{"compound": "magnesium pyrophosphate", "space_group": "P2_1/c, no. 14", "system": "cell parameters taken from Fe2P2O7", "method": "HSE06", "calculated E_gap [eV]": 7.2}
{"compound": "B19 AuTi", "system": "+1.5% strain applied along the [010] axis", "method": "LDA (VWN)", "calculated E_gap [eV]": 0.0}
{"compound": "carbon disulfide", "space_group": "Pbcn, no. 60", "method": "DD-r2SCANH+SOC", "calculated E_gap [eV]": 5.7}
{"compound": "Ta2VWN4", "space_group": "P3m1", "system": "-2.4% biaxial strain in the (0001) plane", "method": "PBEsol+DMFT", "calculated E_gap [eV]": 0.0}
{"compound": "Ag3Pd5", "space_group": "C2/m, no. 12", "system": "ordering with C2/m symmetry, 54% of pairs unlike", "method": "HSE06", "calculated E_gap [eV]": 0.0}
{"compound": "Sr2HfZrSb4", "space_group": "P2/m", "method": "HSE06", "calculated E_gap [eV]": 0.0}
{"compound": "C10H14O4Pt", "space_group": "P-1, no. 2", "system": "at p = 1.5 GPa", "method": "HSE12", "calculated E_gap [eV]": 3.9}
{"compound": "ZnCl2", "space_group": "Pnnm", "method": "PBE0", "calculated E_gap [eV]": 5.4}
{"compound": "Li2NaRh3Se6", "space_group": "R-3, no. 148", "system": "cell parameters taken from NaLi2Rh3S6", "method": "r²SCAN", "calculated E_gap [eV]": 0.8}
{"compound": "δ-gallium selenide", "space_group": "P6_3mc, no. 186", "system": "[1-100]–[11-20] shear strain: +4.5%", "method": "GLLB-SC", "calculated E_gap [eV]": 1.7, "measured": "GaSe (P63mc): band gap = 3.5 eV (film, 1 layer, 77 K, scanning tunnelling spectroscopy)"}
{"compound": "BrCl2IMn2", "space_group": "R3m, no. 160", "system": "-0.5% strain applied along the [0001] axis", "method": "GW (G₀W₀@r2SCAN)", "calculated E_gap [eV]": 3.9}
{"compound": "CdHgZnS3", "space_group": "P3m1", "method": "LDA", "calculated E_gap [eV]": 0.4}
{"compound": "Al3Hf3Pd2", "space_group": "P-62m, no. 189", "method": "HSE03", "calculated E_gap [eV]": 0.0}
{"compound": "AlN4PZn2", "space_group": "I-4, no. 82", "method": "HSE06", "calculated E_gap [eV]": 4.4}
{"compound": "Al2InN6Sc3", "space_group": "Amm2, no. 38", "system": "+2.4% [010] uniaxial strain, lateral dimensions fixed", "method": "HSE06", "calculated E_gap [eV]": 1.9}
{"compound": "Fe2Al3", "space_group": "P-3m1", "system": "on the lattice of Fe2Ga3", "method": "LDA", "calculated E_gap [eV]": 0.0}